Calculated properties

crystal & symmetry & system & functional & remark & result & experimental value \\
\hline
Ge2SnSiO8 & Pm & +0.5% biaxial strain in the (001) plane & DFT (PBEsol) & - & hole mass (harmonic mean over directions) 1.336 m_e; energy relative to the unstrained cell 0.491 meV/atom; mean in-plane stress, positive in tension 1.801 GPa & - \\
orthorhombic Hf2Ti2TaN5 & Imm2 & - & revTPSS & doubtful: it includes the strain energy of another functional's geometry & formation energy -1.65 eV per atom & - \\
orthorhombic ZnB4In & Pmmm & - & DFT (PBEsol) & - & density of states within about 0.2 eV of the Fermi level 0.152 states/eV per atom & - \\
corundum-type Ga2O3 & - & +0.8% biaxial strain in the (0001) plane & HSE06@PBE & - & calculated band gap 4.25 eV & unstrained Ga2O3 (α, corundum, R-3c): band gap 5.1 eV \\
CdHgS2 & R3m & +1% uniaxial strain along [11-20], other dimensions held & DFT (PBE) & doubtful: the gap is so narrow that the bands may be crossed or inverted & calculated band gap 0.11 eV & - \\
cubic ordered GaSb0.25P0.75 & P-43m & - & GW (G0W0 from PBE) & - & calculated band gap 0.97 eV & - \\
8H-ZnS & P63mc & +2% uniaxial strain along [0001] & DFT (r2SCAN) & - & energy relative to the unstrained cell 2.935 meV/atom; uniaxial stress, positive in tension 2.575 GPa & - \\
cubic BaSi2 & - & - & PET-OMat-S (machine-learned potential) & without LO-TO splitting & highest zone-center phonon 330 cm⁻¹ & BaSi2 (orthorhombic, Pnma): highest zone-centre phonon 486 cm⁻¹ (film, Raman microscopy) \\
wurtzite AlN & P63mc & +2.4% shear strain between [0001] and [11-20] & DFT-LDA & - & hole mass (harmonic mean over directions) 0.715 m_e; energy relative to the unstrained cell 2.124 meV/atom; shear stress 2.761 GPa & - \\
monoclinic ordered Ge0.5Si2.5N4 & Pm & -1.5% biaxial strain in the (001) plane & GFN1-xTB (tight binding) & - & volume 11.4 Å³ per atom & - \\
orthorhombic VTaO4 & Cmmm & - & AM05 & - & calculated band gap 0.00 eV & - \\
CsCl-type CoSi & - & - & DFT (PBEsol) & - & density of states within about 0.2 eV of the Fermi level 0.894 states/eV per atom; mean Fermi velocity 2.425 10⁵ m/s; spin polarisation near the Fermi level -53.35 %; largest spin moment on one atom 0.473 μB & - \\
Pt3Al4 & C2/m & - & DFT (PBEsol) & - & formation energy -0.74 eV per atom & - \\
orthorhombic FeSb2S4 & Pnma & at 9 GPa & DFT (r2SCAN) & doubtful & volume 17.8 Å³ per atom & FeSb2S4 (Pnma) at ambient pressure: volume 21.65 Å³/atom (diffraction) \\
orthorhombic NbMoO5 & Amm2 & -1.2% biaxial strain in the (001) plane & PET-OMat-S (machine-learned potential) & - & volume 13.9 Å³ per atom & - \\
rhombohedral ordered In0.5Al1.5O3 & R3 & -1.5% biaxial strain in the (10-10) plane & PET-MAD-S 1.6+D3(BJ) (machine-learned potential) & - & energy relative to the unstrained cell 5.700 meV/atom; mean in-plane stress, positive in tension -6.643 GPa & - \\
monoclinic LaScO3 & P21/m & - & DFT (PBE) & doubtful & hole mass (harmonic mean over directions) 2.132 m_e & - \\
Fe2SSe & P21/m & - & DFT (PBEsol) & - & volume 13.8 Å³ per atom & - \\
Cd3SSe2 & I-4m2 & - & Stillinger-Weber (force field) & - & volume 26.7 Å³ per atom & - \\
AlGaAs2 & Pmc21 & - & DFT-LDA & - & energy relative to the Cm order 0.637 meV/atom & - \\
KLaV2O7 & P4/mmm & - & PBE+U & - & largest spin moment on one atom 0.000 μB & - \\
rutile VO2 & P42/mnm & +1.2% uniaxial strain along [001] & DFT (PBE) & - & density of states within about 0.2 eV of the Fermi level 0.482 states/eV per atom; spin polarisation near the Fermi level 99.28 %; largest spin moment on one atom 1.184 μB & - \\
Cu2Sb2Te5 & P-3m1 & - & r2SCAN+rVV10 & - & calculated band gap 0.00 eV & - \\
zinc-blende AlP & F-43m & - & GFN1-xTB (tight binding) & - & volume 21.5 Å³ per atom & - \\
PbSnGeSe4 & - & 2D sheet & DFT (PBEsol) & doubtful & work function 5.64 eV & - \\
L12 PtAu3 & Pm-3m & +1% uniaxial strain along [111], other dimensions held & DFT (r2SCAN) & doubtful & energy relative to the unstrained cell 1.151 meV/atom & - \\
tetragonal ScLuAl2O6 & I-42m & - & DFT (r2SCAN) & - & formation energy -3.51 eV per atom & - \\
orthorhombic Mg6SnP & Amm2 & - & PET-OMat-S (machine-learned potential) & - & formation energy -0.09 eV per atom & - \\
cubic Nb3Sn & Pm-3m & +1.2% shear strain between [001] and [110] & PET-MAD-S 1.6 (machine-learned potential) & - & energy relative to the unstrained cell 0.515 meV/atom; shear stress 0.800 GPa & - \\
hexagonal V4InC3 & P63/mmc & +4.5% biaxial strain in the (0001) plane & DFT (PBE) & - & strain normal to the (0001) plane -3.017 % & - \\
orthorhombic IrNiSi2 & Pmn21 & -1.5% biaxial strain in the (001) plane & DFT (PBE) & - & volume 13.3 Å³ per atom & - \\
tetragonal HfWO5 & I4mm & - & HSE06@PBE & - & calculated band gap 3.27 eV & - \\